DFT results

At the r2SCAN+DMFT at 600 K with a fixed double counting level, Co2KGe2 in I4/mmm, tetragonal (double counting: fixed, bands: r2scan, kelvin: 600, wavelength: 5000) shows a paramagnet's gap in DMFT's optics of 0.0 eV, a reflectance at 5000 nm by DMFT of 88 %, an absorption coefficient at 5000 nm by DMFT of 24.9 per μm, a weight of the conductivity under 0.5 eV by DMFT, as a share of the bands' of 87 %, a solar absorptance of a flat surface by DMFT of 52 % and a daylight transmittance of a metal's 10 nm film by DMFT of 32 %. According to G0W0 from r2SCAN, ZnCdHg in C2/c, monoclinic has a lifetime of electrons at 2 eV by G0W0 of 12.1 fs, an inelastic mean free path of electrons at 2 eV by G0W0 of 12.3 nm, an inelastic mean free path of electrons at 5 eV by G0W0 of 3.0 nm, a lifetime of holes at 2 eV by G0W0 of 11.4 fs and an inelastic mean free path of holes at 2 eV by G0W0 of 9.4 nm. At the r2SCAN meta-GGA level, Be3BaO4 in P-62c, hexagonal shows an energy of formation of -2.94 eV per atom. According to the Bethe-Salpeter equation (on r2SCAN's bands), Hf4PtK4O12 in P-3m1, trigonal has a binding energy of the lowest singlet exciton by the Bethe-Salpeter equation of 1.691 eV, a separation of the lowest singlet from the first that isn't dark of 1163 meV and a height of the lowest singlet exciton above the lowest triplet of 392.4 meV. According to r2SCAN+U, CuRuO2 in P21/m has a largest atomic moment of 0.64 μB, a magnetisation of 0.00 T and a lead of parallel spins over the best other order of -1.3 meV per magnetic atom. At the AMSET (r2SCAN's bands fitted to HSE06's, with spin-orbit coupling) level, GeSiBr in P-3m1, trigonal (temperature: 300, bands: hse06, carriers: electrons, doping: 19) shows a Seebeck coefficient with 10¹⁹ electrons per cm³ at 300 K by AMSET of -265 μV/K. At the r2SCAN meta-GGA level, Sr2OCl2 in Ibam shows a shear modulus of 12 GPa and a Young's modulus of 33 GPa. According to r2SCAN+U, VO2F (vanadium dioxide fluoride) in Cmc21, orthorhombic (remark: without LO-TO splitting) has a top optical phonon of 1115 cm⁻¹. At the r2SCAN meta-GGA level, the Ni2CoFe (102) surface in P4/mmm, tetragonal shows a work function of 4.86 eV. According to r2SCAN meta-GGA, Cr2SrO4 in Pnma, orthorhombic has a volume of 10.9 Å³ per atom. Experimentally, Cr2SrO4 (Pmmn) has a volume of 12.51 Å³/atom (diffraction). At the r2SCAN, of the electrons alone, at long wavelengths level, Bi2O3 (bismuth sesquioxide) in P-421c, tetragonal shows a birefringence of 0.027 and a refractive index of 2.391. In experiments on Bi2O3 (P21/c), the refractive index is 2.45 (at 589 nm). At the r2SCAN meta-GGA level, the W5B4C3 (10-10) surface in P-6m2, hexagonal shows a surface energy of 3.65 J/m². At the optB86b-vdW level, SbTeI (antimony telluride iodide) in Pnma, orthorhombic shows an energy of formation of -0.23 eV per atom. As measured, SbTeI (C2/m) has a formation enthalpy of -55.9 kJ/mol (at 298 K, by electromotive force measurements). At the r2SCAN meta-GGA level, Zn12CuK in Fm-3c, cubic shows a bulk modulus of 80 GPa. According to r2SCAN meta-GGA, CaRh3Ga2 in P6/mmm has a shear modulus of 66 GPa and a Young's modulus of 172 GPa. At the HSE06, on the structure from r2SCAN+U level, TiMnO4 in Cmmm, orthorhombic shows an electronic permittivity in HSE06 of 7.18.